DFT results

- NbRu (P63/mmc): MACE-MPA-0 (machine-learned potential) average volume per atom 18.1 Å³ per atom [observed: NbRu (P4/mmm): volume = 15.88 Å³/atom (diffraction)]
- W2S3Te (P-6m2), P3m1 order with 15% unlike pairs: PET-MAD-S 1.6+D3(BJ) (machine-learned potential) average volume per atom 19.5 Å³ per atom
- RuNbN2 (No. 123), at 12 GPa: PET-MAD-S 1.6 (machine-learned potential) average volume per atom 9.9 Å³ per atom
- Cu3Au-type Pt3Mn, spins ferromagnetic: PBEsol average volume per atom 14.5 Å³ per atom [observed: Pt3Mn (Pm-3m): volume = 14.83 Å³/atom (diffraction)]
- Cs2Se (P21/c): PBE+D3(BJ) average volume per atom 43.4 Å³ per atom
- HfTiV2O8 (Imm2), +0.8% biaxial strain in the (001) plane: LDA average volume per atom 10.4 Å³ per atom
- RuWCN (No. 31): LDA average volume per atom 9.9 Å³ per atom
- SnSi3 (P3m1), +1.2% uniaxial strain along [1-100]: LDA average volume per atom 22.7 Å³ per atom
- cubic lead scandium niobate: PBEsol average volume per atom 13.3 Å³ per atom
- Rb2WCl6 (No. 225): PW91 average volume per atom 29.5 Å³ per atom [observed: volume = 27.42 Å³/atom (293 K, diffraction)]
- L10 CoFe, at 7.5 GPa: PET-OMat-S (machine-learned potential) average volume per atom 10.7 Å³ per atom [observed: CoFe (Pm-3m) at ambient pressure: volume = 11.66 Å³/atom (diffraction)]
- InBSb2 (P3m1): PBE average volume per atom 26.5 Å³ per atom
- MnAl3N (P4/mmm): PBEsol average volume per atom 12.7 Å³ per atom
- cubic perovskite yttrium orthoaluminate, at 15 GPa: LDA average volume per atom 9.2 Å³ per atom [observed: YAlO3 (P63/mmc) at ambient pressure: volume = 12.34 Å³/atom (diffraction)]
- TaNbO5 (No. 10), -2.4% biaxial strain in the (001) plane: PET-MAD-S 1.6 (machine-learned potential) average volume per atom 17.1 Å³ per atom
- ordered Mg0.5Zn0.5O (No. 156): PET-OMat-S (machine-learned potential) average volume per atom 12.3 Å³ per atom